Calculated properties

When CoPt2Ni5 in I4/mmm (-0.75% uniaxial strain along [001]) is calculated with DFT (PBEsol), the a is 3.706 Å, the lattice parameter c is 13.61 Å, the theoretical density is 13.20 g cm⁻³, the mean nearest-neighbour distance is 2.469 Å, the shortest Pt nearest-neighbour distance is 2.599 Å and the maximum first-shell bond length around platinum is 2.621 Å.
When MoAsO5 in C2/c (at 4 GPa) is calculated with DFT (r2SCAN), the a is 7.615 Å, the lattice parameter b is 7.042 Å, the lattice parameter c is 7.372 Å, the theoretical density is 4.864 g cm⁻³, the mean nearest-neighbour distance is 1.743 Å and the As-site bond length averaged over the 4 nearest neighbours is 1.690 Å.
When FeCoNi3 in R3m is calculated with DFT (r2SCAN), the a is 2.476 Å, the lattice parameter c is 30.56 Å, the theoretical density is 8.930 g cm⁻³, the mean nearest-neighbour distance is 2.471 Å, the shortest Ni nearest-neighbour distance is 2.465 Å and the maximum first-shell bond length around nickel is 2.507 Å.
When C10H14O4Pt in P-1 (at 2 GPa) is calculated with HSE06+D3, the a is 5.426 Å, the lattice parameter b is 6.829 Å, the lattice parameter c is 7.679 Å, the theoretical density is 2.705 g cm⁻³, the mean nearest-neighbour distance is 1.170 Å and the shortest Pt nearest-neighbour distance is 1.975 Å. In the lab, C10H14O4Pt (P-1) shows a = 5.724, b = 7.075, c = 7.942 Å (single crystal, 200 K, single-crystal X-ray diffraction, on the paper's own axes).